Calculated properties

Formula	Symmetry	Case	Method	V/N [Å3/atom]	expt.
CoNi2Si2	I4/mmm	-	r²SCAN	12.4	-
Hg3Mn4S3Te4	R3m	-	GGA-PBEsol	27.8	-
Bi2Te3-type indium(III) telluride	-	-	rVV10	32.2	In2Te3 (F-43m): volume = 35.18 Å³/atom (diffraction)
Ba2SrHf3O9	P4/mmm, #123	under an applied pressure of 4.5 GPa	r²SCAN	13.9	-
barium hexafluorosilicate	R-3, #148	-	optPBE-vdW	14.1	BaSiF6 (R-3m): volume = 13.08 Å³/atom (diffraction)
TiReFe4	F-43m, #216	-	GGA-PBEsol	11.7	-
thortveitite (scandium disilicate)	C2/m, #12	under an applied pressure of 3 GPa	vdW-DF-cx	11.3	Sc2Si2O7 (C2/m) at ambient pressure: volume = 11.47 Å³/atom (diffraction)
Tl2PbGe2Te4	C2/m	-	r²SCAN	32.5	-